Calculated properties

formula, space group, system, theory, result, lab value
NiHf8Ge3, P422, +1.5% shear strain between [100] and [001], PBEsol, density of states N(E) averaged over approximately EF ± 0.4 eV 0.802 states/eV per atom; strain energy per atom 1.005 meV per atom; shearing stress (τ) 1.194 GPa, -
Ga3InAsSb3, P3m1, -, PBEsol, R at 589 nm 45.86 %; n(589 nm) 4.859; extinction coefficient k at 589 nm 1.254; n(193 nm) 0.761; extinction coefficient k at 193 nm 2.257, -
Al5NAs2Sb2, Cm, at 2 GPa, r²SCAN, lattice parameter a 6.782 Å; unit cell dimension b 4.035 Å; c-axis lattice parameter 16.46 Å; theoretical density 4.037 g cm⁻³; mean nearest-neighbor separation 2.302 Å; shortest Sb–neighbor distance in the first coordination shell 2.551 Å, -
MnAlBSnO6, R3, on the lattice of HgAlBSnO6, TASK, magnetization M 0.5 Bohr magnetons per atom, -
Ge2N2O, Cmc21, "+2% uniaxial strain along [010], other dimensions held", PBEsol, electron effective mass 0.31 m₀, -
InFeMn6O2, Fm-3m, -, r²SCAN, magnetization M 2.5 Bohr magnetons per atom, -
Pb4SnS2Te3, I4mm, +0.8% biaxial strain in the (001) plane, HSE06, lattice parameter a 4.492 Å; c-axis lattice parameter 31.52 Å; theoretical density 7.282 g cm⁻³; mean nearest-neighbor separation 2.956 Å; shortest Te–neighbor distance in the first coordination shell 3.083 Å; longest Te–X distance (X = first-shell neighbor) 3.615 Å, -
ReMoS4, P-6m2, -, rev-vdW-DF2, calculated E_gap 0.0 eV, -
scandium oxide, R-3c, -, PBEsol, enthalpy of formation -3.6 eV/atom, Sc2O3 (Ia-3): formation enthalpy -1910.6 kJ/mol
tetragonal perovskite strontium zirconate, -, at 3 GPa, PBEsol, mean atomic volume 13 Å3/atom, SrZrO3 (Pnma) at ambient pressure: volume 13.79 Å³/atom (diffraction)
In4NPAs2, P-4m2, -, SCAN, enthalpy of formation -0.1 eV/atom, -
magnesium metasilicate post-perovskite, -, at 4.5 GPa, r²SCAN, calculated E_gap 6.3 eV, "MgSiO3 (enstatite, Pbca) at ambient pressure: band gap 8.8 eV (300 K, normal-incidence specular reflectance)"